Simulation summary

r2SCAN gives Rb₂SnH₆ in Fm-3m a formation enthalpy of -0.07 eV atom⁻¹.
r2SCAN gives Mg4Bi2AsPO12 in Amm2 (remark: doubtful: two programs disagree under PBEsol) a minimum first-shell distance around As of 1.661 Å.
LAK predicts that ScNbO₄ in P2₁/c (remark: doubtful) has a CBM effective mass of 0.74 mₑ.
r2SCAN+rVV10 gives ZrPtS3Te in P3m1 an average DOS within approximately ±0.2 eV of the Fermi level of 0.183 states/eV per atom.
As measured, unstrained BAs (F-43m) has a volume of 13.63 Å³/atom (diffraction). mBEEF gives cubic BAs (+0.8% uniaxial strain along [110]) an atomic volume of 13.7 Å³ per atom.
HSE06 predicts that Al₂Ir in Pmmm (on the lattice of Al2Cu) has a calculated Eg of 0.00 eV.
r2SCAN predicts that VZn3Ga3 in R-3m has an atomic volume of 15.5 Å³ per atom.
r2SCAN predicts that Nb₄C₃ in I4/mmm (on the lattice of W4C3) has an average nearest-neighbor distance ⟨dNN⟩ of 2.092 Å and an average distance from the Nb site to its first coordination shell of 2.139 Å.
r2SCAN predicts that CuZnAs in P63mc (+0.8% biaxial strain in the (11-20) plane) has an average DOS within approximately ±0.2 eV of the Fermi level of 0.055 states/eV per atom, an energy difference ΔE with respect to the unstrained lattice of 0.821 meV atom⁻¹ and a direction-averaged in-plane stress σip (positive for tension) of 0.933 GPa.
PBEsol gives Ta3TiV2Cu2 in Pmm2 an atomic volume of 14.9 Å³ per atom.
OFR2 predicts that Hf₂CSn MAX phase in P6₃/mmc has an average DOS within approximately ±0.2 eV of the Fermi level of 0.376 states/eV per atom.
r2SCAN gives CsInBr3 in Imm2 a minimum optical phonon frequency ω_min at the Γ point (imaginary modes negative) of 24.81 1/cm, a mean high-frequency relative permittivity of 2.822 and a n∞ (orientational average) of 1.680.